DFT-PBEsol run on AuCuAl2 (P2/m) finished: density = 8.754 g/cm³, mean distance to the nearest neighbour = 2.608 Å, lattice constant a = 4.446 Å, lattice constant b = 3.022 Å, lattice constant c = 4.756 Å, β of the conventional cell = 111.0 °
DFT (r2SCAN) run on TiIn2 (I4/mmm) finished: density = 7.281 g/cm³, mean distance to the nearest neighbour = 2.953 Å, lattice constant a = 3.107 Å, lattice constant c = 13.11 Å, mean distance from the In site to its 12 nearest neighbours = 3.157 Å
DFT (r2SCAN) run on BiScInN3 (I4mm) finished: density = 8.084 g/cm³, mean distance to the nearest neighbour = 2.253 Å
DFT (r2SCAN) run on GaScIn2N4 (I-4m2) finished: density = 7.128 g/cm³, mean distance to the nearest neighbour = 2.179 Å, lattice constant a = 4.568 Å, lattice constant c = 8.941 Å, mean distance from the Ga site to its 6 nearest neighbours = 2.218 Å
DFT (r2SCAN) run on TaMoN2 (Pmm2) finished: density = 12.13 g/cm³, mean distance to the nearest neighbour = 2.193 Å, lattice constant a = 2.862 Å, lattice constant b = 2.904 Å, lattice constant c = 5.022 Å, mean distance from the Mo site to its 6 nearest neighbours = 2.213 Å
DFT-PBEsol run on rock-salt CaS (Fm-3m), +2.4% biaxial strain in the (001) plane finished: density = 2.578 g/cm³, mean distance to the nearest neighbour = 2.794 Å, shortest distance from S to its first shell of neighbours = 2.794 Å, longest distance from S to its first shell of neighbours = 2.883 Å, strain normal to the (001) plane = -0.774 % [experiment: unstrained CaS (rock salt, Fm-3m): density = 2.602 g/cm³ (298 K, X-ray density)]
DFT (r2SCAN) run on TaSbS2 (P-6m2) finished: density = 7.295 g/cm³, mean distance to the nearest neighbour = 2.544 Å, lattice constant a = 3.346 Å, lattice constant c = 8.610 Å, mean distance from the Sb site to its 2 nearest neighbours = 2.766 Å
DFT-PBEsol run on zinc blende GaP, +0.8% biaxial strain in the (001) plane finished: density = 4.129 g/cm³, mean distance to the nearest neighbour = 2.361 Å, shortest distance from Ga to its first shell of neighbours = 2.361 Å, longest distance from Ga to its first shell of neighbours = 2.361 Å, strain normal to the (001) plane = -0.721 % [experiment: unstrained GaP (cubic -43m, F-43m): density = 4.13 g/cm³]
DFT-PBEsol run on AgInSe2 (R-3m) finished: density = 7.292 g/cm³, mean distance to the nearest neighbour = 2.786 Å, lattice constant a = 3.941 Å, lattice constant c = 19.33 Å, mean distance from the Ag site to its 6 nearest neighbours = 2.783 Å [experiment: a = 3.947, c = 19.884 Å (α-NaFeO2 type, 300 K, high-pressure phase, metastable at 1 bar); AgInSe2 (chalcopyrite, I-42d): density = 5.8 g/cm³]
DFT (r2SCAN) run on WRuRhAl (P4mm) finished: density = 12.34 g/cm³, mean distance to the nearest neighbour = 2.599 Å, lattice constant a = 2.866 Å, lattice constant c = 6.799 Å, mean distance from the W site to its 14 nearest neighbours = 2.858 Å
DFT-PBEsol run on RhRu3 (P-6m2) finished: density = 12.61 g/cm³, mean distance to the nearest neighbour = 2.622 Å, lattice constant a = 2.689 Å, lattice constant c = 8.536 Å, mean distance from the Rh site to its 12 nearest neighbours = 2.682 Å
DFT-PBEsol run on InB2P3 (I-4m2) finished: density = 4.147 g/cm³, mean distance to the nearest neighbour = 2.088 Å, lattice constant a = 3.420 Å, lattice constant c = 15.71 Å, mean distance from the B site to its 4 nearest neighbours = 2.019 Å
DFT-PBEsol run on B2 TiRu (Pm-3m), +1% biaxial strain in the (110) plane finished: density = 8.652 g/cm³, mean distance to the nearest neighbour = 2.632 Å, shortest distance from Ru to its first shell of neighbours = 2.632 Å, longest distance from Ru to its first shell of neighbours = 2.664 Å, strain normal to the (110) plane = -0.861 %
DFT-PBEsol run on PbFBr (P4/nmm) finished: density = 7.853 g/cm³, mean distance to the nearest neighbour = 2.746 Å, lattice constant a = 4.142 Å, lattice constant c = 7.545 Å, mean distance from the Br site to its 13 nearest neighbours = 3.405 Å [experiment: a = 4.188, c = 7.605 Å (tetragonal)]
DFT-PBEsol run on rock salt HfN (Fm-3m), +1% uniaxial strain along [001] finished: density = 13.92 g/cm³, mean distance to the nearest neighbour = 2.247 Å, shortest distance from N to its first shell of neighbours = 2.247 Å, longest distance from N to its first shell of neighbours = 2.273 Å, mean transverse strain = -0.151 % [experiment: unstrained HfN (cubic, Fm-3m): density = 13.8 g/cm³ (298 K)]
DFT-PBEsol run on zinc-blende BP (F-43m), -3% biaxial strain in the (001) plane finished: density = 3.149 g/cm³, mean distance to the nearest neighbour = 1.928 Å, shortest distance from P to its first shell of neighbours = 1.928 Å, longest distance from P to its first shell of neighbours = 1.928 Å, strain normal to the (001) plane = 1.399 % [experiment: unstrained BP (cubic, F-43m): density = 2.9 g/cm³ (298 K)]
DFT (r2SCAN) run on beta-Li3Sb, +1.6% biaxial strain in the (001) plane finished: density = 3.343 g/cm³, mean distance to the nearest neighbour = 2.845 Å, shortest distance from Sb to its first shell of neighbours = 2.845 Å, longest distance from Sb to its first shell of neighbours = 2.845 Å, strain normal to the (001) plane = -1.515 % [experiment: unstrained Li3Sb (β, Fm-3m): density = 3.29 g/cm³]
DFT-PBEsol run on GaSbBP3 (P3m1) finished: density = 4.253 g/cm³, mean distance to the nearest neighbour = 2.198 Å, lattice constant a = 3.458 Å, lattice constant c = 11.13 Å, mean distance from the Sb site to its 4 nearest neighbours = 2.770 Å
DFT (r2SCAN) run on WSi3C4 (P3m1) finished: density = 5.978 g/cm³, mean distance to the nearest neighbour = 1.903 Å, lattice constant a = 3.091 Å, lattice constant c = 10.62 Å, mean distance from the W site to its 4 nearest neighbours = 2.046 Å
DFT-PBEsol run on Rb6Te2Se (Immm) finished: density = 3.307 g/cm³, mean distance to the nearest neighbour = 3.517 Å, lattice constant a = 5.853 Å, lattice constant b = 8.292 Å, lattice constant c = 17.53 Å, mean distance from Se to its 8 nearest neighbours = 3.498 Å
DFT-PBEsol run on YTaO4 (I41/amd) finished: density = 6.389 g/cm³, mean distance to the nearest neighbour = 1.919 Å, lattice constant a = 7.234 Å, lattice constant c = 6.632 Å, mean distance from the Ta site to its 4 nearest neighbours = 1.850 Å [experiment: YTaO4 (phase not stated): density = 7.5 g/cm³ (Nb-activated phosphor)]
DFT-PBEsol run on CsCl-type LuIr finished: density = 16.73 g/cm³, mean distance to the nearest neighbour = 2.871 Å, lattice constant a = 3.316 Å, mean distance from the Lu site to its 8 nearest neighbours = 2.871 Å [experiment: a = 3.332 Å (CsCl type)]
DFT-PBEsol run on L12 Ni3Ge finished: density = 9.422 g/cm³, mean distance to the nearest neighbour = 2.493 Å, lattice constant a = 3.526 Å, mean distance from the Ge site to its 12 nearest neighbours = 2.493 Å [experiment: a = 3.57 Å (ordered Cu3Au type)]
DFT-PBEsol run on epsilon-ZrH2 (I4/mmm) finished: density = 5.781 g/cm³, mean distance to the nearest neighbour = 2.065 Å, lattice constant a = 3.515 Å, lattice constant c = 4.337 Å, mean distance from the Zr site to its 8 nearest neighbours = 2.065 Å [experiment: density = 5.61 g/cm³ (fct), a = 3.527, c = 4.46 Å (diffraction)]
DFT-PBEsol run on TiZrVC2 (R3m) finished: density = 5.812 g/cm³, mean distance to the nearest neighbour = 2.114 Å, lattice constant a = 3.097 Å, lattice constant c = 22.08 Å, mean distance from the Zr site to its 3 nearest neighbours = 2.201 Å
DFT-PBEsol run on hcp Re finished: density = 21.24 g/cm³, mean distance to the nearest neighbour = 2.731 Å, lattice constant a = 2.751 Å, lattice constant c = 4.442 Å, mean distance from the Re site to its 12 nearest neighbours = 2.741 Å [experiment: density = 21.04 g/cm³ (hexagonal, 293 K), a = 2.762, c = 4.457 Å (hcp)]
DFT-PBEsol run on ordered AlSb0.5P0.5 (R-3m) finished: density = 4.449 g/cm³, mean distance to the nearest neighbour = 2.611 Å, lattice constant a = 3.668 Å, lattice constant c = 19.87 Å, mean distance from the Sb site to its 6 nearest neighbours = 2.868 Å
DFT-PBEsol run on cubic ReO3 (Pm-3m), +2.4% biaxial strain in the (001) plane finished: density = 7.078 g/cm³, mean distance to the nearest neighbour = 1.892 Å, shortest distance from Re to its first shell of neighbours = 1.866 Å, longest distance from Re to its first shell of neighbours = 1.918 Å, strain normal to the (001) plane = -0.380 % [experiment: unstrained ReO3 (D0_9, Pm-3m): density = 7.38 g/cm³]
DFT-PBEsol run on full-Heusler HfRh2In finished: density = 12.66 g/cm³, mean distance to the nearest neighbour = 2.771 Å, lattice constant a = 6.398 Å, mean distance from the Rh site to its 8 nearest neighbours = 2.771 Å
DFT-PBEsol run on CaCu5-type YCu5 (P6/mmm) finished: density = 7.862 g/cm³, mean distance to the nearest neighbour = 2.537 Å, lattice constant a = 4.963 Å, lattice constant c = 4.026 Å, mean distance from the Y site to its 18 nearest neighbours = 3.085 Å [experiment: a = 5.005, c = 4.097 Å (diffraction)]
DFT-PBEsol run on WMoC (P3m1) finished: density = 13.13 g/cm³, mean distance to the nearest neighbour = 2.106 Å, lattice constant a = 3.033 Å, lattice constant c = 4.630 Å, mean distance from the W site to its 3 nearest neighbours = 2.106 Å
DFT-PBEsol run on antifluorite Mg2Sn, +1.5% biaxial strain in the (001) plane finished: density = 3.553 g/cm³, mean distance to the nearest neighbour = 2.940 Å, shortest distance from Sn to its first shell of neighbours = 2.940 Å, longest distance from Sn to its first shell of neighbours = 2.940 Å, strain normal to the (001) plane = -1.123 % [experiment: unstrained Mg2Sn (Fm-3m): density = 3.66 g/cm³ (300 K)]